First-principles data

NaNCO (space group R3m), at 2 GPa; WC; calculated smallest direct gap: 4.688 eV
3C-SiC (space group F-43m), +1.5% uniaxial strain along [111]; HSE06; calculated smallest direct gap: 5.632 eV [lab value: unstrained SiC (3C, F-43m): smallest direct gap 6.0 eV (298 K)]
Al2InP2As (space group P3m1); GW (G0W0@PBE); calculated smallest direct gap: 2.360 eV
Al3PAs2 (space group P3m1), -2% biaxial strain in the (10-10) plane; HSE06+D3(BJ); calculated smallest direct gap: 2.906 eV
zinc telluride (ZnTe), at 1 GPa; GW (G0W0@PBE); calculated smallest direct gap: 2.379 eV [lab value: ZnTe (F-43m) at ambient pressure: band gap 2.29 eV (298 K)]
cesium auride (CsAu) (space group Pm-3m), at 1.5 GPa; PBE0; calculated smallest direct gap: 2.001 eV
rutile stannic oxide (space group P42/mnm), +1.5% biaxial strain in the (001) plane, other dimensions held; AM05 (remark: doubtful: the gap is so narrow that the bands may be crossed or inverted); calculated smallest direct gap: 0.069 eV [lab value: unstrained SnO2 (rutile, P42/mnm): band gap 3.7 eV]
zinc-blende ZnO, +0.75% biaxial strain in the (001) plane; GW (G0W0@PBE); calculated smallest direct gap: 1.771 eV [lab value: unstrained ZnO (zinc blende, F-43m): band gap 3.27 eV]
C (space group Fd-3m), +1.6% biaxial strain in the (001) plane; PBE0; calculated smallest direct gap: 7.310 eV [lab value: unstrained C (diamond, Fd-3m): smallest direct gap 7.12 eV (single crystal, 133 K, reflectance)]
zinc-blende aluminium phosphide (space group F-43m), +2% biaxial strain in the (001) plane; r2SCAN; calculated smallest direct gap: 3.625 eV [lab value: unstrained AlP (cubic, F-43m): smallest direct gap 3.6 eV (4.2 K, at Γ point)]
beryllium telluride (BeTe) (space group F-43m); HSEsol; calculated smallest direct gap: 4.471 eV [lab value: smallest direct gap 4.1 eV (298 K)]
Sr2AsBr (space group R-3m); HSE06@PBE; calculated smallest direct gap: 2.088 eV
HgCaO2 (space group R-3m); HSE06@PBE; calculated smallest direct gap: 4.351 eV
Al2InPAs2 (space group I-4m2), +0.75% biaxial strain in the (001) plane; PBEsol; calculated smallest direct gap: 1.152 eV
2H-copper indium oxide (space group P63/mmc); HSE06; calculated smallest direct gap: 2.650 eV
buetschliite (CaK2C2O6); HSE06@PBE; calculated smallest direct gap: 6.541 eV
cubic zinc(II) sulfide, +0.5% uniaxial strain along [111]; GW (G0W0@PBE); calculated smallest direct gap: 3.341 eV [lab value: unstrained ZnS (zinc-blende, F-43m): band gap 3.67 eV (298 K, direct, optical absorption)]
CdBeSSe (space group P3m1), -2.25% biaxial strain in the (0001) plane; GW (G0W0@PBE); calculated smallest direct gap: 1.691 eV
aluminum arsenide (AlAs), -1.6% biaxial strain in the (110) plane; HSE06@PBE; calculated smallest direct gap: 2.865 eV [lab value: unstrained AlAs (zincblende, F-43m): smallest direct gap 2.95 eV (300 K)]
wurtzite BP (space group P63mc), +1% uniaxial strain along [0001]; r2SCAN; calculated smallest direct gap: 2.963 eV [lab value: BP (F-43m): smallest direct gap 4.25 eV (film, photo- and electroreflectance)]
ordered Ge0.25Si0.75 (space group P3m1), -1% uniaxial strain along [0001]; PBE; calculated smallest direct gap: 0.685 eV
GaAlN2 (space group R3m); GW (G0W0@PBE); calculated smallest direct gap: 4.061 eV
ordered Mg0.5Zn0.5O (space group P-6m2); GW (G0W0@PBEsol); calculated smallest direct gap: 3.815 eV [lab value: Mg0.5Zn0.5O (alloy, P63mc): band gap 4.5 eV (film)]
Ga3Sb2As (space group I-4m2); mBJ; calculated smallest direct gap: 0.774 eV